Simulation summary

ErS₂ in P2₁/c | DFT-PBEsol | volume 18.8 Å^3/atom
Li3FeNbO5 in Cm | r2SCAN+U | volume 9.6 Å^3/atom
Cs2WO4 in Pnma | HSEsol | volume 22.9 Å^3/atom
TaNiAl in Cmcm | DFT-r2SCAN | volume 13.8 Å^3/atom
Hf₅CuSn₃ in P6₃/mcm | DFT-PBEsol | volume 19.9 Å^3/atom
Mn2Ni4ZnAl in P4/mmm | DFT-r2SCAN | volume 11.9 Å^3/atom
Tl₃SbS₃ in R3m | DFT-PBE | volume 30.1 Å^3/atom
MnO in I-4m2 | DFT-r2SCAN | volume 12.8 Å^3/atom [measured: MnO (Fm-3m): volume = 10.98 Å³/atom (diffraction)]
FeCo₂Ir₅ in I4/mmm | DFT-r2SCAN | volume 13.3 Å^3/atom
Y2Ti2O5S2 in I4/mmm | DFT-r2SCAN | volume 14.8 Å^3/atom
Li₂Ni₃RuO₈ in P-1 | r2SCAN+U | volume 10.0 Å^3/atom
NaDyS₂ in R-3m | rev-vdW-DF2 | volume 22.3 Å^3/atom
anticotunnite Na₂S | HSEsol | volume 20.8 Å^3/atom [measured: Na2S (Fm-3m): volume = 23.39 Å³/atom (diffraction)]
NiGa₂S₄ in P-3m1 | DFT-PBE | volume 21.5 Å^3/atom
ScNiSi₂ in Cmcm | DFT-PBE | volume 15.0 Å^3/atom
MoNi4 in I4/m | DFT-r2SCAN | volume 11.3 Å^3/atom [measured: volume = 11.66 Å³/atom (diffraction)]